formula & space group & case & method & calculated width of the largest electronic gap close to E$_F$ [eV] & calculated energy gap between occupied and unoccupied states [eV] & experiment \\
\hline
HgRbSbSe$_3$ & P2$_1$/c, no. 14 & gold dopant on a mercury site (AuHg), substitution level 1/4 & DFT-r2SCAN & 1.517 & 0.000 & undoped HgRbSbSe3 (P21/c): band gap 1.7 eV (powder, diffuse reflectance) \\